DFT results

Compound; Symmetry; Method; Remark; Calculated band gap [eV]; measured
Sr2Al2O5; Ima2; HSE06 hybrid DFT; -; 4.70; -
digallium triselenide; P-3m1; HSE06+D3; -; 0.00; Ga2Se3 (phase not stated): band gap = 1.9 eV
Cu2MgIn2S5; C2221; HSE06 hybrid DFT; -; 1.54; -
tapiolite iron(II) tantalate; -; HSE06 hybrid DFT; -; 2.49; -
Ca2SnSiAs4; I-4; HSEsol; -; 1.57; -
ZnGa4As4S; R3m; DD-RSH-CAM with spin-orbit coupling; -; 1.57; -
Hg5Se; C2/m; HSE06 hybrid DFT; -; 0.00; -
CuInGeSe4; I-4; HSE06 with spin-orbit coupling; -; 1.63; CuInGeSe4 (tetragonal): band gap = 1.23 eV
ordered ZnTe0.25Se0.75; R3m; TASK; -; 1.86; -
silicon dicarbodiimide; Pn-3m; GW (G0W0@r²SCAN); -; 7.00; -
Sc4GeTe3; Cmmm; r2SCAN meta-GGA; -; 0.00; -
PbGe3; P-4m2; r2SCAN meta-GGA; -; 0.00; -
Hf2Zr2C3; C2/c; r2SCAN meta-GGA; -; 0.00; -
Tb2Ti2O5S2; I4/mmm; r²SCAN+rVV10; 4f levels left out; 1.07; -
CaIn2P2; P63/mmc; G0W0 with spin-orbit coupling; -; 1.31; -
stannite Cu2CdSiTe4; I-42m; DD-RSH-CAM with spin-orbit coupling; -; 1.25; -
Sr2Ti3O8; C2/m; HSE06 hybrid DFT; -; 3.36; -
MgSn2O3; Cmcm; HSE06 hybrid DFT; -; 1.54; -
Bi14MoO24; P1; r²SCANh; -; 3.87; -
RuMo2Se4; P-1; DD-r²SCANH with spin-orbit coupling; -; 0.71; RuMo2Se4 (Chevrel phase, R-3): band gap = 1.3 eV
ScNbO4; Cmmm; G0W0 with spin-orbit coupling; -; 3.84; ScNbO4 (monoclinic wolframite-type, P2/c): band gap = 4.8 eV (powder, UV-vis diffuse reflectance)
LiLa2NbO6; P21/c; HSEsol; -; 5.15; -
PtGeS; Pca21; HSE06 hybrid DFT; -; 1.42; -
ordered Ba0.8Sr0.2O; I4/m; HSE06 hybrid DFT; -; 3.44; -
CaBeSe2; Fdd2; HSE06 hybrid DFT; -; 3.14; -
TlFe2Cl6; C2/c; HSE06 hybrid DFT; -; 1.44; -
CaSnN2; Pna21; HSE06 hybrid DFT; -; 2.53; CaSnN2 (R-3m): band gap = 2.3 eV (UV-vis diffuse reflectance)
Ho5GaS4; I4/m; r2SCAN meta-GGA; 4f levels left out; 0.00; -
wurtzite-derived Mg2PN3; -; HSE06 hybrid DFT; -; 5.11; band gap = 5.3 eV (powder, N K-edge X-ray emission and absorption spectroscopy)
Ca2ZnAsN; P4/mmm; HSE06 hybrid DFT; -; 0.00; -
gamma-gallium(II) selenide; R3m; HSE06+D3; -; 1.74; band gap = 2.0 eV
antiperovskite Ca3BiN; Pm-3m; DD-r²SCANH with spin-orbit coupling; -; 0.82; -